Computed values

Within DFT (PBE), zinc-blende SnC in F-43m (remark: without LO-TO splitting) is found to have a top zone-centre optical mode of 530 cm^-1.
Within PET-MAD-S 1.6 (machine-learned potential), TiRu3Al6 in Amm2 (remark: without LO-TO splitting) is found to have a top zone-centre optical mode of 424 cm^-1.
SiC7 in P-43m (+1.6% (001) biaxial strain) was studied in MEAM (force field) (remark: without LO-TO splitting), where its top zone-centre optical mode equals 1097 cm^-1.
Within DFT (PBE), ordered PbS0.5Se0.5 in P3m1 (at the lattice parameters of Hg2SSe) (remark: without LO-TO splitting) is found to have a top zone-centre optical mode of 276 cm^-1.
gamma-CuBr in F-43m was studied in DFT (r2SCAN) (remark: without LO-TO splitting), where its top zone-centre optical mode equals 133 cm^-1. Experimentally, it has a highest zone-centre phonon of 135 cm⁻¹ (77 K, inelastic neutron scattering).
Within DFT (PBE), NaGa4 in I4/mmm (-3.6% biaxial strain parallel to (001), zero out-of-plane strain) (remark: without LO-TO splitting) is found to have a top zone-centre optical mode of 262 cm^-1.
Ge3Si5 in Cmm2 was studied in GFN1-xTB (tight binding) (remark: without LO-TO splitting), where its top zone-centre optical mode equals 435 cm^-1.
Within DFT (PBE), BaGaGeH in P3m1 (+1.5% (11-20) biaxial strain) (remark: without LO-TO splitting) is found to have a top zone-centre optical mode of 1086 cm^-1.
Within SevenNet-l3i5 (machine-learned potential), CuAsO in Pnma (remark: without LO-TO splitting) is found to have a top zone-centre optical mode of 579 cm^-1.
Within PET-MAD-S 1.6 (machine-learned potential), Ag6STeCl2 in C2 (remark: doubtful: it relaxed to a cell whose proportions differ from the given one's by over 8%; without LO-TO splitting) is found to have a top zone-centre optical mode of 293 cm^-1.
TaMoS2Se2 in P-6m2 (+2.4% (0001) biaxial strain) was studied in r2SCAN+D3(BJ) (remark: without LO-TO splitting), where its top zone-centre optical mode equals 394 cm^-1.
B2 MgAg was studied in DFT (PBE) (remark: without LO-TO splitting), where its top zone-centre optical mode equals 196 cm^-1.
TiSSe in P3m1 was studied in PBE+D3(BJ) (remark: without LO-TO splitting), where its top zone-centre optical mode equals 359 cm^-1.
Within PET-OMat-S (machine-learned potential), MoNb in P4/mmm (remark: without LO-TO splitting) is found to have a top zone-centre optical mode of 247 cm^-1.
MnCo2 in P-3m1 (7.5 GPa) was studied in MEAM (force field) (remark: without LO-TO splitting), where its top zone-centre optical mode equals 258 cm^-1.
La2ScAlO6 in P4/mmm was studied in PET-MAD-S 1.6 (machine-learned potential) (remark: without LO-TO splitting), where its top zone-centre optical mode equals 734 cm^-1.
Zr2FePd3 in R-3m was studied in EAM (force field) (remark: without LO-TO splitting), where its top zone-centre optical mode equals 306 cm^-1.
Within PBE+D3(BJ), zinc-blende BP in F-43m (-1% uniaxial strain along [110]) (remark: without LO-TO splitting) is found to have a top zone-centre optical mode of 842 cm^-1. In the lab, unstrained BP (zinc blende, F-43m) shows a highest zone-centre phonon of 794 cm⁻¹ (300 K, Raman scattering).
TiNbCN in P4/mmm was studied in PET-OMAD-S (machine-learned potential) (remark: without LO-TO splitting), where its top zone-centre optical mode equals 619 cm^-1.
GaSbSe3 in Immm was studied in MACE-MPA-0 (machine-learned potential) (remark: without LO-TO splitting), where its top zone-centre optical mode equals 152 cm^-1.
Within DFT (PBEsol), SrMgSe2 in R-3m (+0.75% (0001) biaxial strain) (remark: without LO-TO splitting) is found to have a top zone-centre optical mode of 249 cm^-1.
A sheet of SnBiSbS4 was studied in PET-MAD-S 1.6 (machine-learned potential) (remark: without LO-TO splitting), where its top zone-centre optical mode equals 257 cm^-1.
GaP in R-3m (+1% biaxial strain in the (11-20) plane, other dimensions held) was studied in DFT (r2SCAN) (remark: without LO-TO splitting), where its top zone-centre optical mode equals 453 cm^-1. Experiment gives unstrained GaP (zincblende, F-43m) a highest zone-centre phonon of 365 cm⁻¹ (quoted experimental phonon frequency).
Within PET-OMat-S+D3(BJ) (machine-learned potential), MgPbCl2Br2 in Cm (remark: without LO-TO splitting) is found to have a top zone-centre optical mode of 257 cm^-1.